Simulation summary

DSH predicts that tetragonal AuCuK₂C₄ in P4/mmm (in the unit cell of Rb₂CuAuC₄) has a calculated minimum direct band gap of 4.421 eV.
GW (G0W0@HSE06) predicts that orthorhombic C₄H₁₁NO₂S in Pmn2₁ has a calculated minimum direct band gap of 9.853 eV.
HSE06 predicts that Li6PO5I in F-43m has a calculated minimum direct band gap of 7.000 eV, a harmonic average of the effective mass of holes over crystal directions of 2.893 m_0 and a median photon energy hν for optical transitions of 10.65 eV.
HSE06 predicts that tetragonal Ba₂Ca₂PBiS in I4mm has a calculated minimum direct band gap of 0.972 eV and a harmonic average of the effective mass of holes over crystal directions of 0.299 m_0.
HSE06+D3(BJ) gives trigonal GaCuAs₂Se₆ in P3̄1c (in the unit cell of CuGaP₂Se₆) a calculated minimum direct band gap of 0.799 eV.
HSE06 gives tetragonal MoSrS₄ in I4₁/amd (+3% equibiaxial strain in (001)) a calculated minimum direct band gap of 2.029 eV, a harmonic average of the effective mass of holes over crystal directions of 1.899 m_0, a strain energy of 5.109 meV/atom and an average of the two in-plane principal stresses (tension taken as positive) of 0.955 GPa.
r2SCAN predicts that monoclinic Al₂Sc₂YN₅ in C2/m (-0.5% equibiaxial strain in (001)) has a calculated minimum direct band gap of 1.613 eV.
r2SCAN predicts that Zn2GaAl3O8 in Cm has a calculated minimum direct band gap of 2.934 eV.
GW (G0W0@PBE) predicts that KCdCO3F in P-6m2 has a calculated minimum direct band gap of 4.146 eV. Experiment gives it an optical gap of 5.11 eV (powder, diffuse reflectance).
HSE06 gives PbB2Te4 in I422 a calculated minimum direct band gap of 1.735 eV and a harmonic average of the effective mass of holes over crystal directions of 0.324 m_0.
HSE06+D3 predicts that CCl3F3Ge in C2/m (+2% uniaxial strain along [100]) has a calculated minimum direct band gap of 6.490 eV.
mTASK predicts that monoclinic InSbF₆ in C2/m (uniaxial strain ε = +3% along [100]) has a calculated minimum direct band gap of 4.796 eV.